Measurements on unstrained InS (Pnnm) find a band gap of 1.9 eV (single crystal, 300 K, optical measurements).
Q: What does WC give for orthorhombic indium monosulfide (InS) in Pnnm (+1% biaxial strain in the (100) plane)?
A: The theoretical electronic band gap is 1.2 eV.

Task: estimate the PBE0 result for monoclinic Sc2Ti2O7 in C2/m (on the lattice of Sc2Si2O7).
Answer: theoretical electronic band gap 6.2 eV

Task: estimate the DFT (LDA) result for tetragonal LaCoNiP2 in I-4m2.
Answer: theoretical electronic band gap 0.0 eV

Task: estimate the DFT (LDA) result for HgSnF6 in R-3.
Answer: theoretical electronic band gap 2.3 eV

Task: estimate the optB88-vdW result for triclinic Ag2LiAsTeSe3 in P1.
Answer: theoretical electronic band gap 0.4 eV

Task: estimate the DFT-PBEsol result for orthorhombic Al3InNPAs2 in Amm2.
Answer: theoretical electronic band gap 0.0 eV

Task: estimate the mBJ result for tetragonal Rb2HgSnTe4 in I-42m.
Answer: theoretical electronic band gap 1.0 eV

Task: estimate the DFT-HSE06 result for monoclinic K2Cd2STe2 in C2/m.
Answer: theoretical electronic band gap 2.4 eV

As measured, unstrained SnTe (rock salt) has a band gap of 0.18 eV (300 K, direct).
Q: What does DFT-HSE06 give for SnTe in R-3m (+0.75% biaxial strain in the (0001) plane)?
A: The theoretical electronic band gap is 0.0 eV.

Q: What does mBJ give for tetragonal Mg5Zn2O7 in I4/mmm (at 10 GPa)?
A: The theoretical electronic band gap is 4.6 eV.

In experiments on WSi2 (hexagonal, P6222), the band gap is 0.4 eV (film, from temperature dependence of resistivity, resistivity versus temperature).
Task: estimate the AM05 result for hexagonal tungsten disilicide in P6222 (+2% biaxial strain in the (10-10) plane) (remark: doubtful: the gap is so narrow that the bands may be crossed or inverted).
Answer: theoretical electronic band gap 0.1 eV

Q: What does HISS+SOC give for L12 Pt3Cd?
A: The theoretical electronic band gap is 0.0 eV.